Compound  Space group  System  Theory  Remark  net spin moment [μ_B/atom]  experimental value
BaMoP2O8  C2/m  +2% biaxial strain in the (001) plane, other dimensions held  DFT (PBEsol)  -  0.17  -
CrVO₃  R32, #155  (0001)-plane biaxial strain: +2%  PBE+U  -  0.00  -
GeCo  Pm-3m, #221  ferromagnetic configuration  DFT (PBEsol)  -  0.41  -
Fe₂Ni  I4/mmm, #139  -  DFT (PBE)  -  1.87  -
Mn₃Ni₃Sn₂  Amm2, #38  (001)-plane biaxial strain: -2.4%  vdW-DF-C09  -  0.81  unstrained Ni1.5Mn1.5Sn (alloy, Fm-3m): saturation moment per atom 1 μB (3 K, SQUID M(H) extrapolated from 7 T to zero field)
Gd₃Co₆Ge₂  Im-3m, #229  -  PBE+U  -  1.60  -
Ba₂TiTaO₆  P4/mmm, #123  -  SCAN  -  0.07  -
skutterudite BaFe₄Sb₁₂  -  -  r2SCAN meta-GGA  -  0.12  -
AuMnP  P-62m, #189  -  r2SCAN meta-GGA  -  1.43  -
Cr2HfTiN4  P2/m  +2.4% shear strain between [100] and [010]  TPSS  doubtful  0.51  -
Mn₆AuGaC₂  P4/mmm, #123  -  WC  -  1.37  -
Gd₂Cd₃Bi₄  Cmce, #64  -  PBE+U  -  1.63  -
LaBi₂FeO₆  R3, #146  15 GPa  LAK  -  0.50  -
FeCoPt  C2/m, #12  +3% biaxial (100) strain at constant perpendicular cell length  DFT (PBEsol)  -  1.63  -
CoCd₂TeO₆  Fm-3m, #225  -  DFT (PBE)  -  0.32  -
La₂RuAlO₆  C2/m, #12  -  RPBE  -  0.10  -